DFT results

Q: What does DFT (r2SCAN) give for a neutral H interstitial in VNbCSn [P-3m1] (32-atom cell, from the pure elements)?
A: The formation energy is 0.81 eV.

Measurements on undoped GaSe (R3m) find a band gap of 2.0 eV.
Task: estimate the r2SCAN+rVV10 result for Ta incorporated on the Se sublattice (Ta(Se)) (site 1 of 2) in 3R-GaSe (Ta doping level: 7.14%) (remark: doubtful).
Answer: computed widest gap near the Fermi level 0.256 eV

Q: What does r2SCAN+SOC give for Mg2RhAl3 [#194]?
A: The density of states within about 0.4 eV of the Fermi level is 0.361 states/eV per atom.

Task: estimate the DFT (r2SCAN) result for Na substituting for Ca in CaV2O5 [P21/m] (1 in 4).
Answer: computed widest gap near the Fermi level 2.057 eV and computed gap between filled and empty levels 0.000 eV

As measured, SrPtAs (P63/mmc) has a band gap of 0 eV (a metal, no gap).
Q: What does DFT (PBEsol) give for SrPtAs [#187]?
A: The computed band gap is 0.00 eV.

Q: What does rMS-RPBEl give for Y2Cr2C3 [#12] (remark: doubtful: it includes the strain energy of another functional's geometry)?
A: The formation energy is -0.28 eV/atom.

Q: What does DFT (r2SCAN) give for the (010) surface of Ir5Pt [Cmmm] (17.3 Å film)?
A: The surface energy is 3.38 J/m2.

Task: estimate the DFT (r2SCAN) result for a neutral Sb-on-As antisite (Sb(As)) in Al6PAsSb4 [#1] (48-atom supercell, referenced to the pure elements).
Answer: formation energy 0.71 eV

Task: estimate the HSE06@PBE result for a two-dimensional structure of ordered As2S1.5Te1.5 [#8] (2-layer).
Answer: computed smallest direct gap 0.655 eV

Q: What does DFT-LDA give for ScGeBiTe4 [R3m]?
A: The mean electron effective mass is 0.45 m_e.

Q: What does TM give for ThTlAuSeS2 [#63]?
A: The computed band gap is 1.57 eV.

Task: estimate the DFT (PBEsol) result for a VMo2CrN4(11-20) slab [#187] (5.5 Å slab).
Answer: work function 4.22 eV

Task: estimate the BLYP result for the (100) surface of CdZn2SSe2 [I-4m2] (10.0 Å film).
Answer: ionization energy 5.39 eV

Q: What does DFT (r2SCAN) give for a neutral vanadium vacancy defect (Va(V)) (site 1 of 2) in V2W [#194] (36-atom simulation cell)?
A: The mean outward shift of the defect site's first shell of neighbours is -0.172 Å and the largest shift of a host atom is 0.184 Å.

Task: estimate the r2SCAN+D3(BJ)-ATM result for a HC2N3(110) slab [#36] (11.6 Å slab).
Answer: ionization energy 6.83 eV

Task: estimate the DFT-LDA result for a Mg3S2Se(010) slab [#9] (6.1 Å slab).
Answer: ionization energy 6.11 eV